Simulation summary

formula & symmetry & method & remark & calculated E$_g$ (direct) [eV] & measured \\
\hline
Cs$_3$VSe$_4$ (cesium vanadium selenide) & Pnma & hybrid DFT (HSE06) & - & 2.40 & - \\
Sm$_3$TaO$_7$ (samarium tantalum oxide) & Ama2 & hybrid DFT (HSE06) & 4f levels left out & 5.44 & - \\
InAgGeSe$_4$ & I-4 & DFT (r2SCAN) & - & 1.51 & - \\
AsTeCl & C2/m & hybrid DFT (HSE06) & - & 1.58 & - \\
CaPb$_2$P$_2$ (calcium lead phosphide) & P6$_3$/mmc & hybrid DFT (HSE06) & - & 0.81 & - \\
ZnAl$_2$S$_4$ (zinc aluminum sulfide) & I-4 & hybrid DFT (HSE06) & - & 4.34 & - \\
Pb$_2$PoSe & R-3m & DFT (r2SCAN) & - & 0.65 & - \\
K2Pb2O3 & R-3m & hybrid DFT (HSE06) & - & 2.37 & - \\
TlAgTe (thallium silver telluride) & P4/nmm & hybrid DFT (HSE06) & - & 1.57 & - \\
CaICl & Pmn2$_1$ & hybrid DFT (HSE06) & - & 4.99 & - \\
Cs$_2$BaCeO$_4$ (cesium barium cerium oxide) & I-4 & DFT (r2SCAN) & - & 2.38 & - \\
CIPS (InCuP$_2$S$_6$) & - & hybrid DFT (HSE06) & - & 2.69 & - \\
Tl$_2$ZnI$_4$ (thallium zinc iodide) & I-42m & hybrid DFT (HSE06) & - & 2.01 & - \\
Nb$_2$CsHO$_5$ & P4$_1$ & hybrid DFT (HSE06) & - & 3.95 & - \\
CoCu$_2$Sr$_2$O$_2$Se$_2$ & I4/mmm & hybrid DFT (HSE06) & - & 2.22 & - \\
Ga$_4$As$_3$P & P-43m & hybrid DFT (HSE06) & - & 1.76 & Ga4As3P (alloy, F-43m): band gap 1.72 eV (film, photoluminescence) \\